Formula, Space group, Case, Method, Remark, ΔEf [eV/atom], observed
Cu2O(SO4), C2/m, -, revPBE+D3, -, -0.8, "formation enthalpy = -223.8 kcal/mol (single crystal, 298 K)"
kesterite copper zinc germanium sulfide, -, -, revTPSS, -, -0.4, -
lithium palladium boride (Li2Pd3B), P4332, -, rev-vdW-DF2, -, -0.4, -
rock-salt hafnium carbide, Fm-3m, -, r²SCAN-L, -, -1.0, "formation enthalpy = -230.3 kJ/mol (B1, 298 K)"
Ce3Ga3Ge2O10S3, P-62c, -, vdW-DF3-opt2, -, -2.2, -
Ni2B, I4/mcm, on the r2SCAN structure, RPA, -, -0.2, "formation enthalpy = -63.8 kJ/mol (tetragonal, 298 K)"
MnGa4, Im-3m, -, PBE, -, -0.2, -
ZnIn2Te4, I-4, -, revPBE+D3, -, -0.3, -
Heusler Pd2HfGa, -, -, RPBE, -, -0.7, -
cesium yttrium zinc selenide (CsYZnSe3), Cmcm, -, r2SCAN, -, -1.7, -
Cs3As, P63cm, -, AM05, -, -0.2, -
monoclinic copper germanium sulfide, -, -, SCAN, -, -0.4, "formation enthalpy = -213.7 kJ/mol (298 K, EMF)"
brown phase BaNd2CuO5, -, -, r²SCAN+U, -, -2.9, -
PdIn intermetallic, Pm-3m, -, RPBE, -, -0.5, "formation enthalpy = -122.8 kJ/mol (powder, 320 K, liquid-tin solution calorimetry)"
YGa intermetallic, Cmcm, -, HSE06+D3, -, -0.8, "formation enthalpy = -140 kJ/mol (powder, high-temperature direct synthesis calorimetry)"
alamosite (lead metasilicate), -, -, "r²SCAN+rVV10, corrected for spin-orbit coupling", -, -2.3, formation enthalpy = -273.83 kcal/mol (alamosite)
gallium tin selenide (Ga4SnSe7), Pc, -, r²SCAN+D3, D3 may have made this false, -0.7, -
scandium silicide (Sc5Si3), P63/mcm, -, r²SCAN+D3, -, -0.8, formation enthalpy = -719.1 kJ/mol (solute-solvent drop calorimetry at 1473 K)
gadolinium rhodium silicide (GdRh2Si2), I4/mmm, -, BEEF-vdW, -, -1.1, -
L12 Cu3Au, Pm-3m, -, SCAN, -, -0.1, formation enthalpy = -28.45 kJ/mol (quoted from Orr)
CsSbS2, P21/c, -, HSE06+D3, -, -0.9, -
barium zirconium sulfide (Ba2ZrS4), I4/mmm, -, vdW-DF-cx, -, -2.0, -
Na2SO3 (sodium sulfite), P-3, -, BLYP, -, -1.7, formation enthalpy = -260.6 kcal/mol (hexagonal)
TbScO3 (terbium scandate), Pnma, -, HSEsol, -, -3.8, -